{"formula": "GaSn₂Ge₂", "sg": "I-4", "xc": "r2SCAN+rVV10", "theoretical density [g/cm3]": 5.51, "energy relative to the most stable decomposition products [meV/atom]": 79, "cohesive energy (E_coh) [eV/atom]": 3.54, "DOS at E_F [per eV per atom]": 0.40}
{"formula": "Pt3Ga2", "sg": "R-3", "xc": "DFT-PBEsol", "computed band-gap energy [eV]": 0.0}
{"formula": "Cu₄ZrSe₄", "sg": "R3m", "xc": "DFT-HSE06", "volume per atom [Å³/atom]": 22}
{"formula": "NiSnO3", "sg": "R-3", "xc": "DFT-HSE06", "remark": "with a line 95% as strong at 349 cm⁻¹", "position of the strongest IR peak (HSE06) [1/cm]": 457}
{"formula": "ZnGa2SiSb4", "sg": "I-42m", "xc": "HSE06+D3", "total magnetic moment per atom [μ_B/atom]": 0.0}
{"formula": "ordered Cd₀.₅Zn₀.₅P₂", "sg": "Pc", "xc": "r2SCAN+rVV10", "theoretical density [g/cm3]": 3.94, "energy relative to the most stable decomposition products [meV/atom]": 17, "cohesive energy (E_coh) [eV/atom]": 3.09}
{"formula": "NaCuO₂", "sg": "Amm2", "case": "temperature: 300", "xc": "Boltzmann equation in PET-MAD, on a structure that the potential relaxed and DFT didn't", "relative weight of the Wigner coherence term in κ_lat at 300 K (BTE with an ML interatomic potential) [%]": 2.04, "four-phonon scattering rate normalized to the total rate for heat-carrying phonons at 300 K (BTE with MLP force constants) [%]": 12.5, "thermal-conductivity-weighted median phonon mean free path at 300 K from the BTE with a machine-learning interatomic potential [nm]": 13.4, "lattice thermal conductivity κ_a at 300 K (Boltzmann transport, ML potential) [W/(m·K)]": 5.99, "κ_L along b at 300 K (BTE, MLIP) [W/(m·K)]": 29.54, "c-axis κ_lat at 300 K from Boltzmann transport with a machine-learned force field [W/(m·K)]": 3.87}
{"formula": "GdLu₃O₆", "sg": "Ibca", "xc": "DFT-r2SCAN", "shear modulus G [GPa]": 70, "modulus of elasticity in tension [GPa]": 182}
{"formula": "Na₅Ba₂Te₂", "sg": "P4/nmm", "case": "wavelength: 800, thickness: 10", "xc": "DFT-r2SCAN", "minimum plasma energy over polarizations [eV]": 0.35, "ratio of the second-largest to the largest principal plasma energy": 1, "width of the transparency window above the lowest plasmon [eV]": 0.49, "R(800 nm) [%]": 89, "plasmonic figure of merit −ε′/ε″ at 800 nm": 6.79, "L* colour parameter": 55}
{"formula": "KSnSb", "sg": "P63mc", "case": "temperature: 600, carriers: electrons, doping: 19", "xc": "DFT-r2SCAN", "best-to-worst-axis S²σ ratio at 600 K from AMSET, at the electron concentration that maximizes the best-axis S²σ": 2.3, "maximum n-type thermoelectric figure of merit at 600 K for an assumed κ_L": 1.37, "deformation potential constant E_1 for electrons [eV]": 2.1, "ε_inf specified in the AMSET settings": 9.8}
{"formula": "ordered CdSe₀.₂S₀.₈", "sg": "R3m", "xc": "r2SCAN+rVV10", "computed band-gap energy [eV]": 1.2}
{"formula": "Cu₂V₆O₁₅", "sg": "P-1", "xc": "DFT-r2SCAN", "E_form [eV/atom]": -2.3}
{"formula": "InZrSe₂S", "sg": "P-3m1", "xc": "r2SCAN+D3", "shear modulus G [GPa]": 21, "modulus of elasticity in tension [GPa]": 52}
{"formula": "Nb₂MoB₆", "sg": "R-3m", "xc": "DFT-r2SCAN", "volume per atom [Å³/atom]": 9}
{"formula": "KAu₅Ga₈ (0001)", "sg": "P-3m1", "xc": "DFT-r2SCAN", "E_vac − E_F [eV]": 1.4}
{"formula": "Pt₅Ga₃", "sg": "Cmmm", "xc": "DFT-r2SCAN", "volume per atom [Å³/atom]": 15, "experiment": "volume 14.74 Å³/atom (diffraction)"}
{"formula": "KY₂AgO₄", "sg": "P-3m1", "case": "temperature: 300", "xc": "DFT-r2SCAN", "r2SCAN BTE lattice thermal conductivity along c at 300 K [W/(m·K)]": 4.88}
{"formula": "Pt3In2S2", "sg": "R-3m", "xc": "DFT-r2SCAN", "theoretical density [g/cm3]": 10.77, "energy relative to the most stable decomposition products [meV/atom]": 129, "cohesive energy (E_coh) [eV/atom]": 4.45, "DOS at E_F [per eV per atom]": 0.31}
{"formula": "FeTeSe", "sg": "Pmn21", "xc": "r2SCAN+rVV10", "shear modulus G [GPa]": 89, "modulus of elasticity in tension [GPa]": 212}
{"formula": "perovskite BiInO₃", "sg": "Pna2₁", "xc": "DFT-HSE06", "computed band-gap energy [eV]": 4.2}
{"formula": "KAgTa₂Si₄O₁₄ (1 0 0)", "sg": "P2₁", "xc": "DFT-r2SCAN", "VBM depth below vacuum [eV]": 6.5}
{"formula": "CaYB₃O₇", "sg": "Cmm2", "xc": "DFT-r2SCAN", "volume per atom [Å³/atom]": 9}
{"formula": "Cs₂TiSnW₂O₈(AsO₄)₂", "sg": "P1", "xc": "DFT-HSE06", "largest eigenvalue of the κ_l tensor at 300 K (HSE06 + BTE) [W/(m·K)]": 0.85}
{"formula": "ordered Sn₀.₇₅Ge₀.₂₅O₂ (1 0 0)", "sg": "Cmmm", "xc": "DFT-r2SCAN", "specific surface energy [J/m²]": 1.2}